crystal & space group & case & theory & bulk elastic modulus [GPa] & experiment \\
\hline
palladium(II) metaarsenate (PdAs$_2$O$_6$) & P$\bar{3}$1m, No. 162 & in the unit cell of NiAs$_2$O$_6$ & PET-OMat-S (machine-learned potential) & 206 & - \\
ZrCd2 & Fd-3m & - & PBEsol & 97 & - \\
In$_5$GaN$_6$ (indium gallium nitride) & P31m, No. 157 & - & r2SCAN & 148 & - \\
In$_7$P$_6$As & Cm, No. 8 & - & PET-MAD-S 1.6 (machine-learned potential) & 63 & - \\
ordered In$_{0.25}$Ga$_{0.75}$Sb & P3m1, No. 156 & - & PET-MAD-S 1.6 (machine-learned potential) & 47 & - \\
Y2TlGaO6 & R3 & - & MACE-MPA-0 (machine-learned potential) & 137 & - \\
NbAs & I41md & - & PBEsol & 178 & bulk modulus = 179.6 GPa (tetragonal, powder, 300 K, high-pressure XRD) \\
Ti-Ta-Ru compound TiTaRu$_2$ & Fm$\bar{3}$m, No. 225 & - & PBE & 234 & - \\